DFT results

Within r²SCAN, V_Ti (q = 0) in CsCl-type TiZn (32-atom cell) is found to have a calculated HOMO-LUMO gap of 0.000 eV.

Within GGA-PBE, a (100)-oriented ordered Ga₀.₂Al₀.₈N surface (C2/m) (12.6 Å film) is found to have a mean nearest-neighbour distance of 1.940 Å, a slab thickness between the outermost nuclei of 11.68 Å and a closest atom–atom distance of 1.821 Å.

Within GGA-PBEsol, C15b Laves phase Cu₄MgSn is found to have an electronic density of states near the Fermi level (within about 0.4 eV) of 0.162 states/eV per atom.

BeFeNi₂ (P4/mmm) was studied in GGA-PBE, where its electronic density of states near the Fermi level (within about 0.2 eV) equals 0.518 states/eV per atom, its Fermi velocity averaged over the Fermi surface equals 4.294 10⁵ m/s, its spin polarisation of the electronic states near the Fermi level equals -21.45 % and its largest atomic spin magnetic moment equals 2.677 Bohr magnetons.

Within SevenNet-0 (machine-learned potential), InN₃Ti₂ (P3̄m1) (remark: without LO-TO splitting) is found to have a highest phonon wavenumber at q = 0 (without LO–TO splitting) of 524 1/cm.

Within HSEsol, the (11-20) surface of YScIn2N4 (R-3m) (8.3 Å film) is found to have an electron affinity χ of 3.47 eV.

Within GGA-PBEsol, face-centered cubic ruthenium is found to have an electronic density of states near the Fermi level (within about 0.2 eV) of 1.104 states/eV per atom and a Fermi velocity averaged over the Fermi surface of 6.656 10⁵ m/s.

Within GGA-PBE, the (110) surface of CuInTe2 (I-42d) (8.7 Å film) is found to have a calculated Eg of 0.83 eV. Experiment gives bulk CuInTe2 (I-42d) a band gap of 1.06 eV.

a (110)-oriented 3C-silicon carbide surface (6.2 Å film, hydrogen-capped) was studied in GGA-PBE, where its ionization potential equals 5.17 eV.

ordered Sc₀.₅In₀.₅N (P4/mmm) was studied in GGA-PBE, where its calculated lowest direct bandgap equals 0.930 eV.

Within r²SCAN, As₂Mo₂O (R3̄m) is found to have an electronic density of states near the Fermi level (within about 0.2 eV) of 0.637 states/eV per atom.

Within B3LYP, a (100)-oriented orthorhombic lanthanum scandate surface (Pnma) (5.8 Å film) is found to have an electron affinity χ of 1.54 eV.